According to DFT (LDA), Y2CuSi in Amm2 has a shear modulus of 46 GPa and a Young's modulus E of 117 GPa.
According to DFT-r2SCAN, Er5P4S in I4/m, #87 has a shear modulus of 71 GPa and a Young's modulus E of 172 GPa.
At the DFT-r2SCAN level, Tb4Pt3Cu in Pm, #6 shows a shear modulus of 33 GPa and a Young's modulus E of 89 GPa.
According to DFT-r2SCAN, Fe4Co5 in I4/mmm, #139 has a shear modulus of 121 GPa and a Young's modulus E of 303 GPa.
According to DFT-PBEsol, Ta11Ru4 in P4_2/mnm, #136 has a shear modulus of 95 GPa and a Young's modulus E of 252 GPa.
At the r2SCAN+rVV10 level, cubic perovskite SrTaO3 shows a shear modulus of 89 GPa and a Young's modulus E of 234 GPa.
At the r2SCAN+U level, Cd2CoTeO6 in P2_1/c, #14 shows a shear modulus of 59 GPa and a Young's modulus E of 158 GPa.
According to DFT-r2SCAN, BaMo3Te3 in P63/m has a shear modulus of 30 GPa and a Young's modulus E of 75 GPa.
At the DFT-r2SCAN level, KCo2Se3 in P2_1/m, #11 shows a shear modulus of 19 GPa and a Young's modulus E of 47 GPa.
At the DFT-r2SCAN level, K2CuNbSe4 in Fddd, #70 shows a shear modulus of 9 GPa and a Young's modulus E of 24 GPa.
According to r2SCAN+rVV10, TiNb2C2 in R-3m has a shear modulus of 143 GPa and a Young's modulus E of 358 GPa.
At the DFT-r2SCAN level, CaScNi in Cmcm, #63 shows a shear modulus of 16 GPa and a Young's modulus E of 42 GPa.
At the r2SCAN+rVV10 level, antiperovskite La3InO shows a shear modulus of 41 GPa and a Young's modulus E of 105 GPa.
According to DFT-r2SCAN, C15 ZrFe2 in Fd-3m, #227 has a shear modulus of 85 GPa and a Young's modulus E of 211 GPa. As measured, it has a shear modulus of 75.6 GPa (C15 Laves, polycrystal, corrected for porosity, ultrasonic pulse-echo) and a Young's modulus of 186 GPa (polycrystal, sound velocities).
At the DFT-r2SCAN level, PrY7Pd40Sn8 in I4/mmm, #139 shows a shear modulus of 47 GPa and a Young's modulus E of 127 GPa.
At the DFT-r2SCAN level, BiMg2O4 in Pmna, #53 shows a shear modulus of 60 GPa and a Young's modulus E of 156 GPa.
According to DFT-r2SCAN, AuCu3-type YTl3 in Pm-3m has a shear modulus of 18 GPa and a Young's modulus E of 50 GPa.
According to r2SCAN+U, V3MoO6 in R3 has a shear modulus of 62 GPa and a Young's modulus E of 170 GPa.
At the DFT-r2SCAN level, Rb2TiTeO6 in R3, #146 shows a shear modulus of 34 GPa and a Young's modulus E of 88 GPa.
At the DFT-r2SCAN level, Ba2CaSeO6 in Fm-3m, #225 shows a shear modulus of 75 GPa and a Young's modulus E of 187 GPa.
According to DFT-r2SCAN, GdCo12B6 in R-3m, #166 has a shear modulus of 120 GPa and a Young's modulus E of 303 GPa.
According to DFT-r2SCAN, Sc5Sb4S in I4/mmm, #139 has a shear modulus of 44 GPa and a Young's modulus E of 111 GPa.
According to DFT-r2SCAN, BaAl2Si2 in Pnma, #62 has a shear modulus of 41 GPa and a Young's modulus E of 101 GPa.
At the DFT-r2SCAN level, ErPO4 in I41/amd shows a shear modulus of 72 GPa and a Young's modulus E of 188 GPa.
According to DFT-r2SCAN, CaMg8 in I4/mmm, #139 has a shear modulus of 15 GPa and a Young's modulus E of 40 GPa.
According to DFT-r2SCAN, ZrFe3Ge2 in P6_3/mmc, #194 has a shear modulus of 59 GPa and a Young's modulus E of 155 GPa.
According to DFT-r2SCAN, FeCo5 in Cmmm, #65 has a shear modulus of 79 GPa and a Young's modulus E of 210 GPa.
At the r2SCAN+U level, Y24Cu7RuO48 in P1, #1 shows a shear modulus of 67 GPa and a Young's modulus E of 176 GPa.
At the r2SCAN+U level, La11V4O26 in P1, #1 shows a shear modulus of 41 GPa and a Young's modulus E of 108 GPa.
According to DFT-r2SCAN, HoSc2Fe9 in R-3m has a shear modulus of 65 GPa and a Young's modulus E of 164 GPa.
At the r2SCAN+rVV10 level, NdCu4Ag in F-43m shows a shear modulus of 41 GPa and a Young's modulus E of 109 GPa.
At the r2SCAN+U level, Sr2MnNbO6 in I4/m, #87 shows a shear modulus of 79 GPa and a Young's modulus E of 204 GPa.